Calculated properties

| crystal | symmetry | case | method | remark | heat of formation [eV per atom] | observed |
|---|---|---|---|---|---|---|
| ordered In0.5Ga0.5S | P-6m2 | - | PBEsol+D3 | doubtful: it includes the strain energy of another functional's geometry | -0.65 | - |
| ordered Bi2Se0.75S0.25 | P3m1 | - | PET-OMAD-S (machine-learned potential) | - | -0.20 | - |
| HfSiC2 | Cm | - | PET-MAD-S 1.6 (machine-learned potential) | - | -0.40 | - |
| NaLaTiO4 | I4mm | - | r2SCAN+rVV10 | doubtful: it includes the strain energy of another functional's geometry | -3.32 | - |
| ordered K0.5Rb0.5O4I | R-3m | - | MACE-MPA-0 (machine-learned potential) | - | -0.88 | - |
| cobalt arsenide | Pnma | - | PET-OMat-S (machine-learned potential) | - | -0.29 | formation enthalpy -56.9 kJ/mol |
| Sc4Ni7Si2 | Pbam | - | PBE | - | -0.61 | - |
| PbCdTe2 | P3m1 | - | LDA | - | -0.19 | - |
| Fe3CoNi8 | Pmmm | - | PET-OMat-S (machine-learned potential) | - | -0.08 | - |
| InGa2As2Sb | Imm2 | - | PBE | doubtful: it includes the strain energy of another functional's geometry | -0.22 | - |
| LuNi2B2Ge | I4/mmm | - | MACE-MPA-0 (machine-learned potential) | doubtful: it relaxed to a cell whose proportions differ from the given one's by over 8% | -0.13 | - |
| CdZnAsBr | R3m | - | PBEsol | - | -0.26 | - |
| BP | P63/mmc | - | revTPSS | doubtful: it includes the strain energy of another functional's geometry | 0.02 | BP (F-43m): formation enthalpy -115.5 kJ/mol (298 K, fluorine combustion calorimetry) |
| WSSe | P-3m1 | ordered P-3m1 structure with 15% unlike-atom pairs | rev-vdW-DF2 | - | -0.75 | - |
| Sn2Sb2Te5 | R3m | - | LDA | - | -0.15 | - |
| hexagonal potassium antimonide | - | - | r2SCAN | - | -0.55 | formation enthalpy -45 kcal/mol (Na3Bi type, 298 K) |
| indium monotelluride | P6_3/mmc | - | PET-MAD-S 1.6 (machine-learned potential) | doubtful: it includes the strain energy of another functional's geometry | -0.35 | InTe (I4/mcm): formation enthalpy -17.2 kcal/mol (298 K) |
| CoNi3Al4 | R3 | - | BLYP | - | -0.59 | - |
| MoCrC2 | P63/mmc | - | PBEsol | - | -0.04 | - |
| Hf3GeO8 | Cmmm | - | SCAN | doubtful: it includes the strain energy of another functional's geometry | -3.12 | - |
| ordered LiTa0.5Nb0.5S3 | R3 | - | MACE-MPA-0 (machine-learned potential) | - | -0.91 | - |
| GeZr2TiO8 | I-4 | - | PBEsol | - | -3.03 | - |
| ordered W0.25Mo0.75S0.75Te1.25 | Cm | - | rVV10 | - | -0.41 | - |
| ordered Rb0.5K0.5CdF3 | Fm-3m | - | PBEsol | - | -2.41 | - |
| SnWS2Se2 | Cm | - | LDA | doubtful: it includes the strain energy of another functional's geometry | -0.37 | - |
| 2H-aluminum nitride | - | - | PBE | - | -1.39 | formation enthalpy -318.4 kJ/mol (wurtzite, 300 K) |
| MnFePt4Al2 | R-3m | - | PET-OMat-S (machine-learned potential) | - | -0.61 | - |
| Ta3Hf4VSi8 | Pmm2 | - | PET-OMat-S (machine-learned potential) | - | -0.35 | - |
| MnFeNi2 | C2/m | - | MACE-MPA-0 (machine-learned potential) | not the ground state | 0.03 | - |
| FeCoNi2B4 | Pm | - | SevenNet-l3i5 (machine-learned potential) | - | -0.32 | - |
| C9Si7 | Pm | - | PBEsol | - | 0.39 | - |
| Nb5ZrN6 | P-3m1 | - | PBE | - | -1.13 | - |